Calculated properties

Formula & Space group & System & measured & Method & Remark & Result \\
\hline
triclinic Ge2SSe & No. 1 & - & - & DFT-PBEsol & - & effective mass of electrons 0.26 m0 \\
monoclinic PbGe3Te4 & No. 6 & - & - & rev-vdW-DF2 & - & formation energy -0.14 eV per atom \\
orthorhombic niobium titanium oxide Nb3TiO8 & No. 21 & - & - & SevenNet-0 (machine-learned potential) & doubtful: it relaxed to a cell whose proportions differ from the given one's by over 8% & volume per atom 12.9 Å^3/atom \\
Ge & - & - & - & HSEsol & doubtful: the step to a band edge, which was taken from another method's bands, may not hold here & computed electronic band gap 0.72 eV \\
FeCo2Pt & P-6m2 & on the lattice of FeCo2Ni & - & DFT-PBEsol & - & mean NN distance 2.361 Å; mean bond length between the Pt site and its 12 nearest neighbours 2.530 Å \\
orthorhombic NiGe & - & +2.25% [010]/[001] shear strain & - & PET-MAD-S 1.6 (machine-learned potential) & - & strain energy per atom 1.348 meV/atom; σ_shear 1.447 GPa \\
CdNiTe2 & R-3m & - & - & vdW-DF & - & formation energy -0.07 eV per atom \\
hexagonal tantalum tungsten selenide TaWSe4 & No. 187 & (0001) in-plane biaxial strain of +0.5% & - & PBE+D3(BJ) & - & strain perpendicular to the (0001) plane -0.320 % \\
α-Ta2C & - & (0001) in-plane biaxial strain of -1.5% & - & DFT-PBEsol & - & strain perpendicular to the (0001) plane 0.911 % \\
monoclinic BaZnOSe & No. 6 & (001) in-plane biaxial strain of +1.5% & - & DFT-PBE & - & distance from zinc to the furthest atom in its first coordination sphere 2.029 Å; strain perpendicular to the (001) plane -1.552 % \\
h-BN & No. 194 & under 2 GPa & BN (P63/mmc) at ambient pressure: volume = 9.04 Å³/atom (diffraction) & rev-vdW-DF2 & - & volume per atom 8.5 Å^3/atom \\
hexagonal InB5N6 & No. 189 & under 4 GPa & - & r²SCAN+D3(BJ) & - & volume per atom 9.5 Å^3/atom \\